First-principles data

[VASP (mBJ)] 1.1 µm of GaAs, doped to 1e15 cm⁻³ (remark: an upper limit): log10 tunneling leakage at breakdown = -20 A/cm²
[our DFT code (PBEsol)] Si: the Si(001) surface with 1 B, 1 Cl and 2 Si added, structure 1c4535: net change in energy since the start = -0.39 eV
[our DFT code (PBE)] type-B NiSi2 on silicon doped at 2.5 × 10²⁰ cm⁻³ with boron occupying 1/3 of the sites in plane 2: electron Schottky barrier = 0.726 eV, work of separation = 2.21 J m⁻², depth of the Fermi level in the slab's own bands = 0.15 eV, decimal logarithm of the specific contact resistivity ρ_c on the p-doped semiconductor = -9.23 Ω cm²
[RPBE] NiCuAl2 (Fm-3m), (110) surface: DFT-RPBE adsorption energy E_ads of Cl = -0.72 eV, energy of adsorption of OH (GGA-RPBE) = -0.45 eV, energy of adsorption of Cl minus that of OH using the Hammer–Hansen–Nørskov revised PBE (RPBE) functional = -0.27 eV
[HSE] cesium indium zirconium oxide CsInZr2O6 (P-1, triclinic): computed min. direct gap = 5.50 eV
[our DFT code (PBEsol)] HfO2: monoclinic HfO2 with 1 Si and 2 H added, and 1 Hf and 1 O removed, in charge state −2, structure f1773b: net change in energy since the start = -0.67 eV
[GGA-PBE] Pd (111) (Fm-3m, cubic): work function φ = 5.24 eV; vs expt.: work function 5.55 eV ((111) face)
[r²SCAN] rubidium bismuth fluoride RbBiF6 (R-3, rhombohedral): cell volume per atom = 16.7 Å3/atom; vs expt.: volume 16.93 Å³/atom (diffraction)
[r²SCAN] PuFeC2 (Amm2): cell volume per atom = 12.6 Å3/atom
[r²SCAN] CsAu intermetallic (Fm-3m, cubic): bulk modulus B_0 = 10 GPa
[HSE] Pb2AlSbO6 (Fm-3m): computed VBM–CBM gap = 3.44 eV
[r²SCAN] KYS2 (R-3m): ΔH_f = -2.19 eV atom⁻¹
[vdW-DF3-opt2] SnGe2S6 (Ccce, orthorhombic): cell volume per atom = 23.2 Å3/atom
[optB86b-vdW] Cs2GeI4 (211) (I4/mmm, tetragonal): surface energy per unit area = 0.22 J m⁻²
[r2SCAN+rVV10] Cs2IBr (P4/mmm, tetragonal): magnetic moment = 0.00 μ_B/atom
[GGA-PBEsol] F on a 3-fold site neighboring Y in a 2 nm HfO2 film over a 1 nm SiO2 interfacial layer with a +0.2 V dipole layer: SiO2-equivalent thickness = 1.45 nm
[r²SCAN] α-Sr2V2O7 (P-1): magnetic moment = 0.00 μ_B/atom
[r²SCAN] PtIn intermetallic (Immm, orthorhombic): ΔH_f = -0.56 eV atom⁻¹
[r²SCAN] Zr2ReOs intermetallic (Fm-3m, cubic), (311)-oriented surface: surface energy per unit area = 2.47 J m⁻²
[r²SCAN] Li2TeO4 (C2/c, monoclinic): cell volume per atom = 10.6 Å3/atom; vs expt.: Li2TeO4 (P4122): volume 10.82 Å³/atom (diffraction)
[r2SCAN+rVV10] LiPd2CuH2 (Cmmm): cell volume per atom = 9.8 Å3/atom
[our DFT code (r2SCAN)] MoS2, doped with 10^19.9 cm⁻³ Nb, grown at 900 °C with anion share 0.4 and 10^−3.5 bar of hydrogen, annealed at 425 °C (remark: hydrogen from H2 or its compound with the anion, whichever gives it the lower chemical potential): log₁₀ of the free-hole density n_h in cm⁻³ = 19.90, log₁₀ solid solubility (cm⁻³) = 20.45, supersaturation Δμ = -0.299 eV
[r2SCAN+rVV10] lutetium actinium silicide LuAcSi (I4/mmm, tetragonal): magnetic moment = 0.00 μ_B/atom
[r2SCAN+rVV10 (on a learned potential's structures, which DFT didn't relax again where its forces were small, with any size correction from that potential's own relaxations)] PbCl2 (Fm-3m), ion: Cl, by: vacancy, directions: 3: activation barrier for chlorine vacancy migration in three dimensions = 0.20 eV